DFT results

Task: estimate the HSEsol result for a neutral vacant sulfur site (VS) in beta-sodium disulfide (P63/mmc) (supercell size: 32 atoms).
Answer: theoretical largest eigenvalue gap in the neighborhood of the Fermi level 2.494 eV and theoretical HOMO-LUMO gap 2.494 eV

Q: What does MACE-MPA-0 (machine-learned potential) give for zinc-blende SiGe(1 1 0) surface (11.8-Å-thick slab passivated with hydrogen)?
A: The surface energy referenced to the bulk and molecular H2 is 0.154 J/m².

Q: What does DFT-PBEsol give for the (11-20) surface of In2AsP (P3m1) (4.2 Å film)?
A: The E_surf is 0.48 J/m².

Task: estimate the DFT-PBE result for orthorhombic Ti2MoSi6 (C222).
Answer: electronic density of states near the Fermi level (within about 0.2 eV) 0.294 states/eV per atom

Q: What does r2SCAN+rVV10 give for a two-dimensional crystal of monoclinic In3GaTe4 (Pm) (3-layer-thick film)?
A: The average electron effective mass is 0.17 m0.

Task: estimate the PBE+D3 result for orthorhombic MgZnO2 (Pmn21) (remark: doubtful: it includes the strain energy of another functional's geometry).
Answer: heat of formation -2.01 eV/atom

Q: What does DFT (LDA) give for N substituting for C (site 3 of 6) in TiSiC2 (P3m1) (4.17% N)?
A: The theoretical largest eigenvalue gap in the neighborhood of the Fermi level is 1.144 eV and the theoretical HOMO-LUMO gap is 0.000 eV.

Task: estimate the DFT-PBE result for Ag substituting for Bi in Au2Bi (Fd-3m) (1 in 8).
Answer: a-axis lattice constant 8.040 angstrom, average distance from the impurity site to the 16 nearest atoms 3.326 angstrom and relative change in volume per atom -1.540 %

Task: estimate the rev-vdW-DF2 result for orthorhombic WMoO6 (Pmc21).
Answer: orientationally averaged effective hole mass (harmonic average) 1.745 m0

Task: estimate the DFT-PBEsol result for cesium silver indium chloride double perovskite (Fm-3m).
Answer: a-axis lattice constant 10.38 angstrom
As measured, it has a = 10.47 Å (cubic double perovskite (elpasolite), 300 K, powder XRD).

Q: What does DFT-r2SCAN give for orthorhombic CdSn3O4 (Amm2)?
A: The electronic density of states near the Fermi level (within about 0.2 eV) is 0.024 states/eV per atom.

Q: What does DFT-PBE give for an iron-for-aluminum substitution (FeAl) in monoclinic ScAlN2 (Cm) (+1.5% biaxial strain in the (10-10) plane (cubic {211}), 1 in 9 substituted)?
A: The theoretical largest eigenvalue gap in the neighborhood of the Fermi level is 1.279 eV and the theoretical HOMO-LUMO gap is 1.279 eV.

Task: estimate the DFT (LDA) result for a neutral vacant zinc site (VZn) in trigonal Mg2CdZnO4 (P3m1) (supercell size: 32 atoms) (remark: doubtful: the moment doesn't fit the electron count, so bands are partly filled on this k-mesh).
Answer: net spin magnetic moment per cell 1.629 μ_B and maximum local spin moment 0.262 μ_B

Q: What does DFT-PBEsol give for monoclinic Hf4Nb2C3N3 (Pm)?
A: The cell volume per atom is 11.4 Å3/atom.

Task: estimate the DFT-r2SCAN result for a neutral Mg vacancy (site 2 of 4) in Mg7La (P4/mmm) (under +2% of biaxial strain in the (001) plane, 64-atom cell).
Answer: electronic density of states near the Fermi level (within about 0.4 eV) 0.510 states/eV per atom

Task: estimate the DFT-r2SCAN result for a sulfur-for-arsenic substitution (SAs) in trigonal SrCu2As2 (P-3m1) (x_S = 16.7%).
Answer: a-axis lattice constant 4.078 angstrom, lattice constant c 7.061 angstrom, average distance from the impurity site to the 4 nearest atoms 2.459 angstrom and relative change in volume per atom -1.376 %